First-principles data

Within PET-MAD, harmonic, on a structure that the potential relaxed and DFT didn't, rock-salt NaBr (Fm-3m) (remark: without LO-TO splitting) is found to have an ω_max(Γ) of 139 cm-1. Experimentally, NaBr (Fm-3m) has a highest zone-centre phonon of 135 cm⁻¹ (film, far-infrared transmission).
1T-TiSe2 was studied in LAK (remark: without LO-TO splitting), where its ω_max(Γ) equals 297 cm-1.
Within B3LYP, scheelite-type CaMoO4 (I41/a) (remark: without LO-TO splitting) is found to have an ω_max(Γ) of 903 cm-1. When it is measured, the highest zone-centre phonon is 877 cm⁻¹ (Raman spectroscopy).
Within BEEF-vdW, NiO (Fm-3m) (remark: without LO-TO splitting) is found to have an ω_max(Γ) of 325 cm-1. Measurements on it find a highest zone-centre phonon of 399 cm⁻¹ (at room temperature, by infrared reflectivity, on a single crystal).
tetragonal Na3PS4 was studied in B3LYP (remark: without LO-TO splitting), where its ω_max(Γ) equals 550 cm-1. Experiment gives Na3PS4 (P-421c) a highest zone-centre phonon of 570 cm⁻¹ (powder, 100 K, Raman).
Ba2CuTeO6 (C2/m) was studied in r2SCAN+U (remark: without LO-TO splitting), where its ω_max(Γ) equals 725 cm-1.
Within PBEsol, chalcopyrite ZnGeP2 (I-42d, #122) (remark: without LO-TO splitting) is found to have an ω_max(Γ) of 386 cm-1. Experiment gives it a highest zone-centre phonon of 399 cm⁻¹ (optical phonon spectroscopy).
NaCl-type BaO was studied in BEEF-vdW (remark: without LO-TO splitting), where its ω_max(Γ) equals 94 cm-1. As measured, it has a highest zone-centre phonon of 146 cm⁻¹ (infrared TO mode).
Within vdW-DF2, cubic BAs (F-43m, #216) (remark: without LO-TO splitting) is found to have an ω_max(Γ) of 644 cm-1. As measured, BAs (F-43m) has a highest zone-centre phonon of 697.7 cm⁻¹ (zinc blende, single crystal, Raman spectroscopy).
Within r2SCAN, AlV2C MAX phase (P63/mmc, #194) (remark: without LO-TO splitting) is found to have an ω_max(Γ) of 700 cm-1.
AlTi4N3 (P63/mmc) was studied in revPBE (remark: without LO-TO splitting), where its ω_max(Γ) equals 584 cm-1. When it is measured, the highest zone-centre phonon is 596 cm⁻¹ (highest Raman-active mode, E1g, Raman spectroscopy).
Nb2AlC MAX phase (P63/mmc) was studied in PET-OMat, harmonic, on a structure that the potential relaxed and DFT didn't (remark: without LO-TO splitting), where its ω_max(Γ) equals 628 cm-1.
Within LDA, skutterudite CoAs3 (remark: without LO-TO splitting) is found to have an ω_max(Γ) of 333 cm-1.
Within LDA, RbClO3 (R3m) (remark: without LO-TO splitting) is found to have an ω_max(Γ) of 936 cm-1.
Within PBEsol, harmonic, on the crystal relaxed again in that, inverse spinel NiFe2O4 (Imma) (remark: without LO-TO splitting) is found to have an ω_max(Γ) of 622 cm-1. As measured, NiFe2O4 (alloy, Fd-3m) has a highest zone-centre phonon of 705 cm⁻¹ (295 K, polarized Raman).
zircon-type VLuO4 was studied in rev-vdW-DF2 (remark: without LO-TO splitting), where its ω_max(Γ) equals 891 cm-1. Measurements on VLuO4 (I41/amd) find a highest zone-centre phonon of 901 cm⁻¹ (Raman).
zincblende HgTe was studied in LAK (remark: without LO-TO splitting), where its ω_max(Γ) equals 83 cm-1. As measured, HgTe (zinc blende, F-43m) has a highest zone-centre phonon of 116 cm⁻¹ (film, 1.5 K, resonant Raman scattering).
WCaO4 (I41/a, #88) was studied in vdW-DF2 (remark: without LO-TO splitting), where its ω_max(Γ) equals 862 cm-1. Experiment gives WCaO4 (I41/a) a highest zone-centre phonon of 912 cm⁻¹ (scheelite, quoted from earlier observation).
α′-Ga2S3 (Cc, #9) was studied in SCAN (remark: without LO-TO splitting), where its ω_max(Γ) equals 405 cm-1. In experiments on it, the highest zone-centre phonon is 411 cm⁻¹ (powder, infrared spectroscopy).
Li2GeO3 (Cmc21) was studied in optB88-vdW (remark: without LO-TO splitting), where its ω_max(Γ) equals 775 cm-1.
AgGaTe2 (I-42d) was studied in HSEsol (remark: without LO-TO splitting), where its ω_max(Γ) equals 210 cm-1.
monoclinic perovskite MnBiO3 (C2/c, #15) was studied in r2SCAN+D3 (remark: without LO-TO splitting), where its ω_max(Γ) equals 557 cm-1. When MnBiO3 (C2/c) is measured, the highest zone-centre phonon is 637.4 cm⁻¹ (300 K, Raman scattering).
xenotime TbPO4 was studied in HSE06+D3 (remark: without LO-TO splitting), where its ω_max(Γ) equals 1089 cm-1. Experiment gives it a highest zone-centre phonon of 1048 cm⁻¹ (295 K, micro-Raman).
Within PET-MAD, harmonic, on a structure that the potential relaxed and DFT didn't, ZrS3 (P21/m, #11) (remark: without LO-TO splitting) is found to have an ω_max(Γ) of 539 cm-1. Experiment gives it a highest zone-centre phonon of 530 cm⁻¹ (ZrSe3 type, Ag mode, S-S pair stretch, Raman).